DFT results

Calculations on RuPt<sub>2</sub>Zn intermetallic (P4/mmm, no. 123) with DFT (LDA) yield an atomic volume of 13.8 Å^3/atom. Experimentally, Nb2O5 (C2/m) has a volume of 14.64 Å³/atom (diffraction). Calculations on R-Nb<sub>2</sub>O<sub>5</sub> with PET-OMat-S (machine-learned potential) yield an atomic volume of 14.7 Å^3/atom. With rVV10, we obtain for HfMoSe2Te2 (P-3m1) (in the unit cell of HfZrSe2Te2) (remark: without LO-TO splitting) a top zone-centre optical mode of 215 cm^-1. With LMBJ, we obtain for Ba<sub>2</sub>MgS<sub>3</sub> (barium magnesium sulfide) (P-3m1, no. 164) a m<sub>e</sub>* of 0.54 m_e. With DFT-PBEsol, we obtain for Ti<sub>2</sub>CoAl<sub>3</sub> intermetallic (P4/mmm, no. 123) a DOS within ~0.4 eV of E<sub>F</sub> of 0.759 states/eV per atom. With DFT-r2SCAN, we obtain for Sc<sub>2</sub>NbPt<sub>6</sub>Ni<sub>3</sub> intermetallic (C2/m, no. 12) a mass density of 14.46 g/cm^3, a mean NN distance of 2.708 angstrom, a cell parameter a of 9.460 angstrom, a b of 5.523 angstrom, a unit-cell edge length c of 6.722 angstrom and a conventional unit-cell parameter β of 90.85 degrees. Calculations on SnLa<sub>2</sub>TiO<sub>6</sub> (tin lanthanum titanium oxide) (P2<sub>1</sub>/c, no. 14) with DFT-PBEsol yield a directionally averaged hole effective mass (harmonic mean) of 0.601 m_e. Calculations on Ti3Pt (Pm-3n) with SCAN+rVV10 yield a formation energy from the elements of -0.87 eV/atom.